Al4CuPt [R-3m, rhombohedral], neutral Pt antisite on the Al site (10-fold site), 24-atom cell | DFT-PBEsol | mean density of states in a window of roughly ±0.4 eV centred on E_F: 0.357 states/eV per atom
diamond-cubic Ge [Fd-3m], neutral H interstitial, 32-atom cell | DFT (LDA) | mean density of states in a window of roughly ±0.4 eV centred on E_F: 0.124 states/eV per atom
AlB2-type chromium diboride | DFT-PBEsol | mean density of states in a window of roughly ±0.4 eV centred on E_F: 0.748 states/eV per atom | electron spin polarization in an energy window around E_F: 42.89 % | highest spin magnetic moment among all atomic sites: 0.547 μ_B | direction-averaged ω_p: 5.715 eV | intraband plasma energy for polarisation parallel to the basal plane: 5.271 eV | intraband plasma energy for polarisation parallel to the c axis: 6.513 eV; vs expt.: ordered moment = 0.5 μB (hexagonal C32 (AlB2-type), single crystal, for Cr, neutron scattering)
TaHfC2 [P4/mmm, tetragonal], O replacing C (next to 2 Hf and 4 Ta), 1 in 16 | AM05 | mean density of states in a window of roughly ±0.4 eV centred on E_F: 0.259 states/eV per atom
Al5In [C2/m, monoclinic], neutral In vacancy, 36-atom cell | DFT-PBEsol | mean density of states in a window of roughly ±0.4 eV centred on E_F: 0.423 states/eV per atom
IrSrP [P2_13, cubic] | DFT-PBE | mean density of states in a window of roughly ±0.4 eV centred on E_F: 0.241 states/eV per atom
PbAu2P2 [Cmcm, orthorhombic], Cd replacing Au (2-fold site), 1 in 12 | DFT-r2SCAN | mean density of states in a window of roughly ±0.4 eV centred on E_F: 0.309 states/eV per atom
ZnAu2SiO4 [P-3m1, trigonal] | DFT-PBE (remark: doubtful) | mean density of states in a window of roughly ±0.4 eV centred on E_F: 0.551 states/eV per atom
LiBeIrCu [F-43m], neutral Li-on-Be antisite, 32-atom cell | DFT-PBEsol | mean density of states in a window of roughly ±0.4 eV centred on E_F: 0.287 states/eV per atom
WNbSe2Te2 [P-6m2, hexagonal] | r2SCAN+D3(BJ) (remark: doubtful) | mean density of states in a window of roughly ±0.4 eV centred on E_F: 0.471 states/eV per atom
PtGe2 (platinum digermanide) [Pnnm, orthorhombic] | DFT (LDA) | mean density of states in a window of roughly ±0.4 eV centred on E_F: 0.390 states/eV per atom
TaHfSe2Te2 [Pm, monoclinic], Br replacing Se (next to 2 Hf and 1 Ta), 1 in 8 | DFT (LDA) | mean density of states in a window of roughly ±0.4 eV centred on E_F: 0.421 states/eV per atom